Calculated properties

1. Ga4SbAs3 (P-43m): PBEsol cell length a 5.778 Å, mass per unit volume 5.383 g/cm^3, nearest-neighbor distance averaged over all atoms 2.489 Å, distance from gallium to the closest atom in its first coordination shell 2.475 Å, maximum first-shell Ga–neighbour separation r_max 2.587 Å
2. B5P3As2 (R3m): PBEsol cell length a 3.270 Å, cell length c 40.06 Å, mass per unit volume 3.985 g/cm^3, nearest-neighbor distance averaged over all atoms 1.973 Å, distance from phosphorus to the closest atom in its first coordination shell 1.944 Å, maximum first-shell P–neighbour separation r_max 1.993 Å
3. Cs2SnBr3I3 (R3m), -2% biaxial strain parallel to (11-20): LDA calculated E_g^dir 0.373 eV; vs experiment: unstrained Cs2SnBr3I3 (cubic, Fm-3m): band gap 1.43 eV
4. In2Al3P2As3 (R3m): MACE-MPA-0 (machine-learned potential) volume 24.5 Å3/atom
5. Na2MgZnAs2 (P-4m2): PBEsol (remark: without LO-TO splitting) ω_max(Γ) 305 1/cm
6. Pb2SeTe (P3m1): PBEsol formation energy from the elements -0.30 eV per atom
7. InGaPAs (P3m1), external pressure of 3 GPa: PBEsol (remark: doubtful: the gap is so narrow that the bands may be crossed or inverted) calculated E_g^dir 0.018 eV
8. Hf2ZrS2Se4, sheet, +2.25% uniaxial strain in its plane, at right angles to a shortest lattice vector: PBEsol calculated bandgap energy 0.58 eV
9. Cd2SSe (Cm), Cm configuration, 56% heteroatomic pairs: Stillinger-Weber (force field) ΔE relative to the Cm ordered structure (44% unlike pairs) -1.177 meV/atom
10. TiTa2CN2 (P-3m1): PET-OMat-S (machine-learned potential) formation energy from the elements -1.13 eV per atom
11. Hf3NbN4 (C2/m), -1.2% biaxial strain in the (010) plane: PBEsol volume 11.0 Å3/atom
12. VSTe (P3m1): HSE06 calculated bandgap energy 0.00 eV
13. MgSiO3 (Pnma): PBE volume 8.4 Å3/atom; vs experiment: volume 8.12 Å³/atom (diffraction)
14. GaSb (I-4m2), at 0.5 GPa: r2SCAN average DOS within approximately ±0.2 eV of the Fermi level 0.351 states/eV per atom, Fermi-surface average of v_F 12.91 10⁵ m/s
15. Ti3MoSi8 (C222): r2SCAN+rVV10 calculated bandgap energy 0.00 eV
16. InAlN2 (Cm): PBE hole effective mass m_h* harmonically averaged over directions 0.363 m0
17. FeCoPtNi (Pmmm), +1.6% [001] uniaxial strain: PBE (remark: doubtful) Fermi-surface average of v_F 3.550 10⁵ m/s
18. PtFe (C2/m): PBE average DOS within approximately ±0.2 eV of the Fermi level 0.712 states/eV per atom, Fermi-surface average of v_F 3.740 10⁵ m/s, degree of spin polarisation around E_F -48.94 %, maximum site-projected spin moment 3.002 μ_B; vs experiment: PtFe (chemically ordered): ordered moment 2.8 μB (for Fe, neutron diffraction)
19. Rb4GeS4 (P-43m), -4.5% biaxial strain parallel to (001): vdW-DF2 (remark: doubtful) hole effective mass m_h* harmonically averaged over directions 5.527 m0
20. Ba2CeMoSe6 (P4/mmm): LAK calculated bandgap energy 0.00 eV
21. KBiRu2O6 (P4/mmm): PBE volume 12.3 Å3/atom
22. ScBi2FeO6 (R3): PBEsol (remark: not the ground state; doubtful) CBM effective mass 3.37 m0
23. YSc2In3N6 (Cm), -2.4% biaxial strain parallel to (001): PBE (remark: doubtful) CBM effective mass 0.22 m0
24. calcium dihydride (CaH2) (P4/nmm), external pressure of 16 GPa: r2SCAN0 calculated bandgap energy 4.80 eV